Calculated properties

1. Co$_{5}$Rh$_{6}$Si(112) in P4/mmm, No. 123: DFT-r2SCAN surface energy 2.26 J/m2
2. ordered Ni$_{3}$Ge$_{0.5}$Si$_{0.5}$(112) in P4/mmm, No. 123: DFT-r2SCAN (remark: on (112), C nearest to Ni, O to Si, at a higher saddle than the lowest, with the bond at 1.22 Å) transition-state energy for splitting CO2 in r2SCAN 0.67 eV
3. MgAl$_{2}$Si$_{10}$O$_{24}$ in P1, No. 1: DFT-PBEsol volume 18.8 Å³/atom
4. HfTi2Al in I4/mmm, (114) surface: DFT-r2SCAN surface energy 2.08 J/m2
5. Hf$_{3}$S$_{4}$ in P6$_{3}$/m, No. 176: DFT-r2SCAN volume 21.7 Å³/atom
6. Mg2Ta2C3 in R-3m, (0001) surface, slab: large: RPBE adsorption energy of Cl by RPBE -2.05 eV, adsorption energy of OH by RPBE -1.70 eV, adsorption energy of Cl less that of OH by RPBE -0.35 eV
7. TiB in Cmcm: a learned potential, on slabs that it relaxed and DFT didn't mean surface energy of the equilibrium shape, from slabs that a learned potential relaxed and DFT didn't 3.04 J/m², share of the equilibrium shape on its main form of face, from slabs that a learned potential relaxed and DFT didn't 46 %, flatness of the equilibrium shape, from slabs that a learned potential relaxed and DFT didn't 1.22, elongation of the equilibrium shape, from slabs that a learned potential relaxed and DFT didn't 1.01, sphericity of the equilibrium shape, from slabs that a learned potential relaxed and DFT didn't 0.92
8. Na$_{3}$Ca$_{2}$NbO$_{6}$ in Fddd, No. 70, neutral missing Nb atom: DFT-r2SCAN change of the net moment by a vacancy 1 μB
9. Ni$_{12}$FeO$_{13}$ in R$\bar{3}$, No. 148: r²SCAN+U bulk modulus 209 GPa
10. Ta$_{7}$WSi$_{16}$(102) in F222, No. 22: DFT-r2SCAN surface energy 2.11 J/m2
11. Ba$_{5}$Nb$_{2}$O$_{9}$(O$_{2}$) in C2/c, No. 15: DFT-r2SCAN bulk modulus 83 GPa
12. Mg$_{4}$CoIr$_{6}$P$_{6}$(111) in Im$\bar{3}$m, No. 229: RPBE adsorption energy of O by RPBE 0.15 eV, adsorption energy of CO by RPBE -1.52 eV, adsorption energy of O less that of CO by RPBE 1.67 eV
13. monoclinic silver orthovanadate: HSEsol theoretical band gap 2.12 eV
14. ZrSb$_{2}$ (zirconium diantimonide) in I4/mcm, No. 140: DFT-r2SCAN volume 24.5 Å³/atom; vs expt.: ZrSb2 (Pnnm): volume = 24.13 Å³/atom (diffraction)
15. Ge$_{2}$(SO$_{3}$)(SeO$_{3}$)$_{3}$ in R$\bar{3}$, No. 148: r²SCAN+rVV10 volume 12.7 Å³/atom
16. Mn$_{2}$AlN$_{3}$ in P3m1, No. 156: r²SCAN+rVV10 energy of formation -0.84 eV/atom
17. MgTe (magnesium telluride) in P6$_{3}$/mmc, No. 194: r²SCAN+rVV10 theoretical least direct gap 2.00 eV; vs expt.: MgTe (F-43m): band gap = 3.6 eV
18. FeGa$_{7}$(BAs$_{4}$O$_{16}$)(AsO$_{4}$)$_{5}$ in C2, No. 5: r²SCAN+U (remark: the magnetic order is undecided) largest atomic moment 3.84 μB
19. K$_{2}$BiTeS in P$\bar{1}$, No. 2: DFT-HSE06 theoretical band gap 1.88 eV
20. WSi$_{2}$ (tungsten disilicide) in Fddd, No. 70, (011) facet: DFT-r2SCAN work function 4.59 eV; vs expt.: WSi2 (I4/mmm): work function = 4.7 eV (approximate mid-value of reported values)
21. Ti$_{4}$WC$_{5}$ in P6$_{3}$/mmc, No. 194: DFT-r2SCAN net moment 0.00 μB/atom
22. NaNdS$_{2}$ in R$\bar{3}$m, No. 166: r²SCAN+rVV10 density 3.99 g/cm³, energy above competing phases -71 meV/atom
23. Mo$_{6}$ZnGa$_{5}$C$_{3}$ in Cmc2$_{1}$, No. 36: DFT-r2SCAN shear modulus 86 GPa, Young's modulus 219 GPa
24. Cs$_{4}$Cu$_{3}$AuSi$_{4}$S$_{12}$ in C2, No. 5: r²SCAN+rVV10 energy of formation -0.92 eV/atom